Computed values

At the PET-OMat-S (machine-learned potential) level, Rh₂O₃ (R3̄c, #167) ((0001)-plane biaxial strain: +3%) shows a lowest zone-centre optic mode frequency (negative when imaginary) of 176.3 1/cm. According to PBEsol, rutile TiO₂ has a Hill-averaged shear modulus GH of 110.5 GPa, a Young's modulus (Voigt–Reuss–Hill average) of 285.6 GPa, a single-crystal elastic constant C11 of 278.0 GPa, a single-crystal elastic constant C12 of 199.1 GPa and a single-crystal elastic constant C13 of 163.3 GPa. Experimentally, it has a shear modulus of 112.4 GPa (rutile, 298 K, isotropic average), a Young's modulus of 293 GPa (rutile, isotropic average), a C11 of 267.4 GPa (rutile, single crystal), a C12 of 178 GPa (rutile, single crystal, 298 K, adiabatic) and a C13 of 146 GPa. According to PBE+D3, wurtzite CdTe (P63mc) has a V/N of 35.1 Å3/atom. Experiment gives CdTe (F-43m) a volume of 34.01 Å³/atom (diffraction). According to PBEsol, WMgSr₂O₆ (I4/m, #87) has a computed band gap of 2.95 eV. Experiment gives it an optical gap of 3.6 eV (at room temperature, from the onset of optical absorption). At the PW91+U level, SnCoAg₂O₄ (C2/m, #12) (magnetic moments reversed on every other (010) plane) shows a total magnetic moment per atom of 0.00 Bohr magnetons per atom. At the PET-OMat-S (machine-learned potential) level, ThAg₂N₂ (P3̄, #147) (at 6 GPa) shows a V/N of 15.4 Å3/atom. At the PW91 level, RuZrN₂ (P4/mmm, #123) shows a computed band gap of 0.00 eV. At the PBE+D3(BJ) level, CuCl2 (P21/c) shows an a of 3.736 Å, a unit-cell parameter b of 5.601 Å, a mass per unit volume of 3.884 g/cm3, an average nearest-neighbor distance of 2.302 Å, a cell angle beta (conventional cell) of 119.6 degrees and a shortest interatomic distance involving Cu of 2.302 Å. Measurements on CuCl2 (phase not stated) find a density of 3.4 g/cm³ (monoclinic). At the LDA level, BiCo₂CuO₄ (C2/m, #12) (at 5 GPa) shows a V/N of 10.7 Å3/atom. At the PBEsol level, SnSi₇ (P3m1, #156) (+3.6% [0001] uniaxial strain) shows a V/N of 22.1 Å3/atom. According to optB88-vdW, Ti₂NbMoO₈ (C2/m, #12) (at 4 GPa) has a total magnetic moment per atom of 0.17 Bohr magnetons per atom. At the PBEsol level, corundum-type In₂O₃ (R3̄c, #167) shows a V/N of 12.8 Å3/atom. When In2O3 (R-3c) is measured, the volume is 12.61 Å³/atom (diffraction).